Crystal & Symmetry & Method & Result & measured \\
\hline
ordered Ga0.25Al0.75As & Pmn2_1, No. 31 & r²SCAN+rVV10 & net magnetization 0.00 μB per atom & - \\
Li2CuTiO4 & C2/m, No. 12 & derived from displacements and Berry phases for the dielectric response (r²SCAN+U) & lowest polar phonon frequency 108 cm^-1 & - \\
Ge4Te5 & P-3m1, No. 164 & r²SCAN+rVV10 & mass per unit volume 6.31 g/cm^3; E_compound − E_competing phases 27 meV/atom; crystal binding energy relative to isolated atoms 3.23 eV atom⁻¹; total DOS at the Fermi energy 0.58 per eV per atom & - \\
Be2(NH3)B2N2F4 & P3, No. 143 & r²SCAN+rVV10 & atomic volume 10.2 Å3/atom & - \\
In3SnN4 & P-43m, No. 215 & G0W0 from r²SCAN & G0W0 electron lifetime at 2 eV 2.9 fs; electron λ_inel (2 eV, G₀W₀) 1.9 nm; electron λ_inel (5 eV, G₀W₀) 0.8 nm; hot-hole lifetime at 2 eV (G0W0) 1.9 fs; inelastic mean free path (IMFP) of 2 eV holes from G₀W₀ 1.4 nm & - \\
Ta6AlSn & Pm-3, No. 200 & r2SCAN & mass per unit volume 14.21 g/cm^3; crystal binding energy relative to isolated atoms 6.93 eV atom⁻¹; total DOS at the Fermi energy 1.436 per eV per atom & - \\
Zn2GaPN4 & I-4 & r²SCANh & ε_inf 4.89; lowest optical phonon frequency at Γ 178 cm^-1; highest zone-centre phonon wavenumber with the longitudinal-optical (LO) correction 991 cm^-1 & - \\
Ba3La2Ge2Se4 & P6_3/mmc, No. 194 & r²SCAN+rVV10 & net magnetization 0.00 μB per atom & - \\
SbO2 & Pbcn & r²SCAN+rVV10 & atomic volume 13.3 Å3/atom & SbO2 (Pna21): volume = 12.83 Å³/atom (diffraction) \\
Pt2B(01-12) & R-3m, No. 166 & r²SCAN+rVV10 & surface formation energy 1.54 J/m^2 & - \\
ZnInPS & R3m & r²SCAN+rVV10 & shear modulus μ 32 GPa; E 84 GPa & - \\
CaAl2Si2-type BaCd2As2 & - & perturbation theory (r²SCAN) & AMSET input high-frequency relative permittivity 11.7 & - \\